Simulation summary

1. tetragonal strontium titanium trioxide in I4/mcm, no. 140: DFT-HSE06 calculated band gap 3.39 eV [measured: band gap 3.22 eV (perovskite, single crystal, 8 K, photoluminescence)]
2. CdZn5SSe5 in Cm: PET-OMAD-S (machine-learned potential) lowest optical phonon at the zone centre (negative if imaginary) 38.36 cm⁻¹
3. tetragonal Nb1 Ta5 in P4/mmm, no. 123: MACE-MPA-0 (machine-learned potential) (remark: without LO-TO splitting) highest zone-center phonon 178 cm-1
4. YSc2GaN4 in R3m: DFT-PBEsol hole mass (harmonic mean over directions) 0.655 m_e, shear modulus (Hill average) 102.2 GPa, Young's modulus (Hill average) 261.9 GPa, elastic constant C11 369.3 GPa, elastic constant C12 132.4 GPa
5. tetragonal ordered In<sub>0.5</sub>Al<sub>0.5</sub>P<sub>0.75</sub>As<sub>0.25</sub> in P-4m2, no. 115, +1.5% [110] uniaxial strain: DFT-r2SCAN energy relative to the unstrained cell 1.240 meV/atom, uniaxial stress, positive in tension 1.143 GPa
6. rhombohedral Cl6 Sr1 Ti1 in R-3m, no. 166: DFT-PBEsol mean electronic relative permittivity 2.830, long-wavelength refractive index (mean over directions) 1.682, birefringence (extraordinary less ordinary index) 0.177
7. trigonal C4 Ge3 Ti1 in P3m1, no. 156: PET-OMAD-S (machine-learned potential) (remark: without LO-TO splitting) highest zone-center phonon 742 cm-1
8. Zr3Ti2NbN6 in C2/m: SevenNet-0 (machine-learned potential) transverse speed of sound in a polycrystal 3.898 km/s, elastic Debye temperature 580.0 K
9. InGa3AlP5 in Cm: DFT-HSE06 (remark: doubtful: it includes the strain energy of another functional's geometry) energy of mixing from Ga4AlP5 and In4AlP5 in the Imm2 structure 11.13 meV/atom
10. trigonal Ga2 La1 Pt2 Sr1 in P-3m1, no. 164: MACE-MPA-0 (machine-learned potential) elastic constant C44 25.25 GPa, Poisson's ratio (Hill average) 0.358, longitudinal speed of sound in a polycrystal 3.163 km/s, transverse speed of sound in a polycrystal 1.488 km/s, elastic Debye temperature 173.1 K
11. rhombohedral Ca2 Pt3 Si1 in R-3m, no. 166: DFT-r2SCAN resistivity at 300 K 22.4 μΩ cm
12. monoclinic ordered K<sub>0.5</sub>Rb<sub>0.5</sub>TlO in Cm, no. 8, -2.4% equibiaxial strain in (010), other strain components zero: DFT-HSE06 calculated band gap 1.92 eV
13. tetragonal Cu1 Hf1 Ru1 Si2 in I-4m2, no. 119: MACE-MPA-0 (machine-learned potential) volume 14.8 Å³/atom
14. monoclinic Ga2 La1 Mg1 Ni2 in C2/m, no. 12: vdW-DF3-opt2 volume 17.7 Å³/atom
15. trigonal Ag1 Al4 Cu2 Ir1 in P3m1, no. 156: r²SCAN+SOC volume 14.9 Å³/atom
16. cubic F6 Ni1 Zr1 in Fm-3m, no. 225: BLYP+U+SOC calculated band gap 5.47 eV